DFT results

[HSE06@PBE] NaAgO (I4/mmm), started as I-4m2: calculated lowest direct band-gap energy E_dir = 2.577 eV
[HSE06@PBE] KSbSe2 (P2/c), +4.5% uniaxial strain along [001]: calculated lowest direct band-gap energy E_dir = 1.897 eV
[r2SCAN+D3(BJ)] Ga3AlN4 (P-43m, No. 215), [111] axis strained uniaxially by +0.5%: calculated lowest direct band-gap energy E_dir = 2.693 eV [expt.: Ga3AlN4 (alloy, P63mc): band gap = 3.95 eV (film, 106 nm, 300 K, spectroscopic ellipsometry)]
[GW (G0W0@PBE)] ZrPtS4 (P2/m): calculated lowest direct band-gap energy E_dir = 1.540 eV